compound & space group & experiment & theory & result \\
\hline
ScRu3C & Pm-3m & - & r2SCAN & dω/dP of the highest-frequency phonon 5.5 cm-1/GPa; −d ln ω$_{max}$/d ln V 2.65; γ$_{min}$ for phonon modes with ω ≥ 50 cm-1 1.5; B 252 GPa \\
rhombohedral GaLaO$_3$ & R$\bar{3}$c, No. 167 & GaLaO3 (Pnma): bulk modulus = 172 GPa (isothermal equation of state from diffraction to 2.2 GPa) & r2SCAN & dω/dP of the highest-frequency phonon 6.8 cm-1/GPa; −d ln ω$_{max}$/d ln V 1.77; γ$_{min}$ for phonon modes with ω ≥ 50 cm-1 -0.08; B 187 GPa \\
B1 ScSb & - & bulk modulus = 58 GPa & r2SCAN+rVV10 & dω/dP of the highest-frequency phonon 6.1 cm-1/GPa; −d ln ω$_{max}$/d ln V 2.03; γ$_{min}$ for phonon modes with ω ≥ 50 cm-1 2.03; B 72 GPa \\
orthorhombic FeZrP & Pnma, No. 62 & - & r2SCAN & dω/dP of the highest-frequency phonon 3.1 cm-1/GPa; −d ln ω$_{max}$/d ln V 1.30; γ$_{min}$ for phonon modes with ω ≥ 50 cm-1 1.2; B 156 GPa \\
ZnIn2SnSb4 & I-42m & - & r2SCAN+rVV10 & dω/dP of the highest-frequency phonon 7.2 cm-1/GPa; −d ln ω$_{max}$/d ln V 1.76; γ$_{min}$ for phonon modes with ω ≥ 50 cm-1 -0.5; B 47 GPa \\
orthorhombic Sr$_3$SiO & Imma, No. 74 & - & r2SCAN+rVV10 & dω/dP of the highest-frequency phonon 11.1 cm-1/GPa; −d ln ω$_{max}$/d ln V 1.62; γ$_{min}$ for phonon modes with ω ≥ 50 cm-1 0.2; B 53 GPa \\
tetragonal VSnO$_4$ & I4$_1$md, No. 109 & - & r2SCAN+U & dω/dP of the highest-frequency phonon 5.7 cm-1/GPa; −d ln ω$_{max}$/d ln V 1.60; B 223 GPa \\
rhombohedral ordered Mg$_{0.5}$Zn$_{0.5}$Se & R3m, No. 160 & - & r2SCAN+rVV10 & dω/dP of the highest-frequency phonon 8.1 cm-1/GPa; −d ln ω$_{max}$/d ln V 1.57; γ$_{min}$ for phonon modes with ω ≥ 50 cm-1 -1.9; B 58 GPa \\
hexagonal ZnHf$_5$Sb$_3$ & P6$_3$/mcm, No. 193 & - & r2SCAN & dω/dP of the highest-frequency phonon 2.4 cm-1/GPa; −d ln ω$_{max}$/d ln V 1.46; γ$_{min}$ for phonon modes with ω ≥ 50 cm-1 1.0; B 129 GPa \\
rhombohedral Zr$_3$ON & R$\bar{3}$, No. 148 & - & r2SCAN & dω/dP of the highest-frequency phonon 4.1 cm-1/GPa; −d ln ω$_{max}$/d ln V 1.52; γ$_{min}$ for phonon modes with ω ≥ 50 cm-1 1.1; B 194 GPa \\
orthorhombic Sc$_4$As$_3$S & Cmmm, No. 65 & - & r2SCAN & dω/dP of the highest-frequency phonon 3.8 cm-1/GPa; −d ln ω$_{max}$/d ln V 1.26; γ$_{min}$ for phonon modes with ω ≥ 50 cm-1 0.6; B 94 GPa \\
B2 AlRh & - & - & r2SCAN & dω/dP of the highest-frequency phonon 3.0 cm-1/GPa; −d ln ω$_{max}$/d ln V 2.21; γ$_{min}$ for phonon modes with ω ≥ 50 cm-1 2.21; B 214 GPa \\